crystal, space group, system, method, bulk modulus K [GPa], experiment
cubic HLuO₂, #205, -, DFT (PBEsol), 164, -
NiH, Fm-3m, -, MACE-MPA-0 (machine-learned potential), 191, "bulk modulus = 191 GPa (gamma2, fcc metal lattice with octahedral H (rocksalt), powder, 300 K, x-ray diffraction equation of state)"
M-YTaO4, C2/c, -, PET-OMAD-S (machine-learned potential), 159, -
cubic AgWO₃, #221, -, DFT (PBEsol), 241, -
hexagonal ordered Ge₀.₇₅Sn₀.₂₅, #187, -, DFT (PBEsol), 60, -
trigonal Ta₂NbMoCo₈, #156, -, PET-OMat-S (machine-learned potential), 206, -
trigonal Zn₂NI, #156, -, vdW-DF-cx, 52, -
Zn4Hg2SeSTe4, C2, -, PET-OMat-S (machine-learned potential), 43, -
stannite Cu₂ZnGeS₄, -, -, DFT (PBEsol), 86, -
monoclinic HfSiC₂, #6, -, PET-MAD-S 1.6 (machine-learned potential), 175, -
trigonal CdZn₂S₃, #156, lattice fixed to that of CdZn₂Se₃, Stillinger-Weber (force field), 56, -
SbPbBiO6, P312, -, DFT (PBE), 78, -
tetragonal BiSc₂InN₄, #123, -, SevenNet-0 (machine-learned potential), 176, -
hexagonal ordered KHg₀.₅Zn₀.₅As, #187, -, DFT (PBEsol), 32, -
hexagonal BaIn₂SbP, #186, -, DFT (PBE), 37, -
Fe2RuNi, R-3m, -, SevenNet-0 (machine-learned potential), 177, -
cubic Cu₂O, #224, -, PBEsol+SOC, 131, "bulk modulus = 110 GPa (cuprite, low-temperature limit)"
trigonal MgSiN₂, #156, lattice fixed to that of MgGeN₂, PET-OMat-S+D3(BJ) (machine-learned potential), 94, unstrained MgSiN2 (Pna21): bulk modulus = 184 GPa (powder)
trigonal BaK₂S₂, #164, -, DFT (PBEsol), 28, -
tetragonal Cd, #139, -, DFT (r2SCAN), 52, "Cd (P63/mmc): bulk modulus = 46.7 GPa (298 K, isothermal)"
rhombohedral LaNbC₂, #166, -, PET-OMat-S (machine-learned potential), 170, -
rhombohedral ordered AgTa₀.₅Nb₀.₅O₃, #148, -, MACE-MPA-0 (machine-learned potential), 164, -
monoclinic ordered Ta₀.₄Nb₀.₆N, #12, -, PET-OMat-S (machine-learned potential), 289, -
skutterudite IrSb₃, -, -, PET-OMat-S (machine-learned potential), 98, bulk modulus = 105 GPa (skutterudite)